{"compound": "Ti4Nb4Rh", "space_group": "I4/mmm", "system": "neutral antisite Nb on the Ti sublattice, 27-site supercell, all Δμ = 0 relative to the elemental phases", "method": "BLYP", "remark": "doubtful: it includes the strain energy of another functional's geometry", "energy of formation [eV]": 0.1}
{"compound": "Y2PtAg", "space_group": "P4/mmm", "system": "substitutional Fe on the Pt site, site fraction 1/8", "method": "r2SCAN meta-GGA", "remark": "doubtful", "ΔE_sub [eV]": 3.2}
{"compound": "LaYPS", "space_group": "R3m", "system": "neutral interstitial Y, 52-atom simulation cell", "method": "r²SCAN+SOC", "mean density of states in a window of roughly ±0.4 eV centred on EF [states/eV per atom]": 0.383}
{"compound": "CeRuSi3", "space_group": "I4mm", "system": "(100) surface plane, 8.3 Å thick", "method": "DFT (PBEsol)", "theoretical electronic band gap [eV]": 0.0, "expt.": "bulk CeRuSi3 (I4mm): band gap = 0 eV (a metal, no gap)"}
{"compound": "Ca4Ag16BiSb3", "space_group": "P-43m", "method": "DFT (PBEsol)", "polycrystalline longitudinal sound velocity [km s⁻¹]": 3.725, "transverse acoustic velocity vT in polycrystalline form [km s⁻¹]": 1.769, "Debye temperature from elastic constants [K]": 216.8}
{"compound": "ZrNi2Si2", "space_group": "I4/mmm", "system": "substitutional Cu on the Ni site, site fraction 1/10", "method": "DFT (PBEsol)", "mean density of states in a window of roughly ±0.4 eV centred on EF [states/eV per atom]": 0.548}
{"compound": "Mo2SSeTe2", "space_group": "Cm", "method": "rVV10", "atomic volume [Å^3/atom]": 23}
{"compound": "K2SrCd2O4", "space_group": "C2/m", "system": "neutral interstitial O, 27-atom simulation cell", "method": "DD-r²SCANH", "theoretical maximum bandgap in the neighbourhood of the Fermi energy [eV]": 3.780, "theoretical E_LUMO − E_HOMO [eV]": 3.780}
{"compound": "wolframite-type ScNbO4", "space_group": "P2/c", "system": "(110) surface, 3.7 Å film", "method": "GAM", "electron affinity [eV]": 3.5}
{"compound": "Hf4GeSi", "space_group": "P4/mcc", "system": "V substituting for Hf, 1 in 16", "method": "r2SCAN meta-GGA", "ΔE_sub [eV]": 1.1}
{"compound": "LaCr2Si2C", "space_group": "P4/mmm", "method": "PBEsol+DMFT", "largest screened d-shell local moment in the paramagnetic phase [Bohr magnetons]": 0.602, "highest instantaneous on-site magnetic moment of the d electrons [Bohr magnetons]": 1.971}
{"compound": "Au4Cu4In", "space_group": "I4/m", "method": "DFT (PBEsol)", "compression modulus [GPa]": 143}